DFT results

PET-OMAD-S (machine-learned potential) run on InGaAsSb in Pm, #6 finished: mean atomic volume = 28 Å3/atom
PET-MAD-S 1.6 (machine-learned potential) run on In2Ga5As7 in P1, -1.2% biaxial strain in the (100) plane finished: mean atomic volume = 24 Å3/atom
DFT (PBEsol) run on ordered Ge0.25Si0.75 in R3m, #160 finished: mean atomic volume = 21 Å3/atom
MACE-MPA-0 (machine-learned potential) run on In2PSb in P3m1, +0.5% biaxial strain in the (0001) plane finished: mean atomic volume = 31 Å3/atom
PET-OMat-S (machine-learned potential) run on Pb2ZrTiO6 in Pmm2, #25 finished: mean atomic volume = 14 Å3/atom
DFT (PBEsol) run on Mg5AgAuZn5 in Pm, #6 finished: mean atomic volume = 18 Å3/atom
r2SCAN+D3(BJ)-ATM run on KZnLaH6 in P3m1, #156 finished: mean atomic volume = 11 Å3/atom
PET-OMat-S+D3(BJ) (machine-learned potential) run on ordered Sb2Se0.5Te2.5 in R-3m, #166, -2.25% (001) biaxial strain finished: mean atomic volume = 30 Å3/atom
Tersoff (force field) run on Ge5Si7 in Cm, #8 finished: mean atomic volume = 21 Å3/atom
PET-OMAD-S (machine-learned potential) run on Ru4GeSi3 in R3, -2% biaxial strain in the (0001) plane finished: mean atomic volume = 13 Å3/atom
LAK run on Pb2SnTiO6 in P4mm, at 3 GPa finished: mean atomic volume = 13 Å3/atom
r2SCAN meta-GGA run on bcc Fe finished: mean atomic volume = 12 Å3/atom [measured: volume 11.64 Å³/atom (10 K, diffraction)]